InIr in Pm3̄m, +3% biaxial strain parallel to (001), zero out-of-plane strain | AM05 | DOS within ~0.2 eV of EF 0.575 states/eV per atom | ⟨vF⟩ 3.412 10⁵ m/s | E_strain 32.02 meV atom⁻¹ | mean in-plane stress σ∥ (positive = tensile) 10.03 GPa
GaAlIn₂O₆ in Cm, (001) in-plane biaxial strain of -0.75% | DFT-PBE | computed electronic band gap 2.13 eV
Ni₄PtFe in P3m1, (0001) in-plane biaxial strain of -0.5% | DFT-PBE | magnetization M 0.89 μB per atom
CuAlTe2 in P3m1 | PBE0 | computed electronic band gap 0.51 eV [experimental value: CuAlTe2 (I-42d): band gap = 2.06 eV (approximate)]
HfSi₅N₈ in I4̄ | rev-vdW-DF2 | E_f -1.15 eV atom⁻¹
D022 TaPd₃ | DFT-PBEsol | elastic stiffness c13 184.3 GPa | elastic stiffness c33 348.2 GPa | elastic stiffness c44 128.6 GPa | Poisson's ratio (Hill) 0.317 | polycrystalline longitudinal sound velocity 5.181 km s⁻¹ | shear sound speed (polycrystalline) 2.683 km s⁻¹
Ni₂YSi₂ in I4/mmm, under uniaxial strain of -1% in the [001] direction | DFT-PBEsol | DOS within ~0.2 eV of EF 0.594 states/eV per atom | E_strain 0.618 meV atom⁻¹ | uniaxial tensile stress (negative in compression) -1.685 GPa
SnGa₂Co₆Mn₃ in P3̄m1, using the Mn₃Co₆Ga₂Ge cell parameters | DFT-PBEsol | magnetization M 1.09 μB per atom
SnCl₂, isolated sheet, using the PbCl₂ cell parameters | DFT-PBE | electron affinity (EA) 4.46 eV
TaTl₃Se₄ in I4̄3m | DFT-PBEsol | average electron effective mass 0.59 m0
HfTi2NiSi4 in Pm | DFT-r2SCAN (remark: doubtful: it includes the strain energy of another functional's geometry) | E_f -0.52 eV atom⁻¹
ZrHfO₄ in Pmmn, under uniaxial strain of +2% in the [010] direction | PET-OMAD-S (machine-learned potential) | cell volume per atom 11.1 Å³/atom
Zn₂Hg₂MgS₅ in Imm2 | DFT (LDA) | directionally averaged hole effective mass (harmonic mean) 0.275 m0
AlYLa₂O₆ in P4/mmm | DFT-HSE06 | computed electronic band gap 3.30 eV
InFe3O6 in R3, -1% biaxial strain in the (0001) plane | DFT-PBEsol | computed electronic band gap 0.42 eV
HfGeO4 in Cmmm, -2.4% biaxial strain in the (010) plane | DFT-PBEsol | cell volume per atom 10.5 Å³/atom [experimental value: unstrained HfGeO4 (I41/a): volume = 10.34 Å³/atom (diffraction)]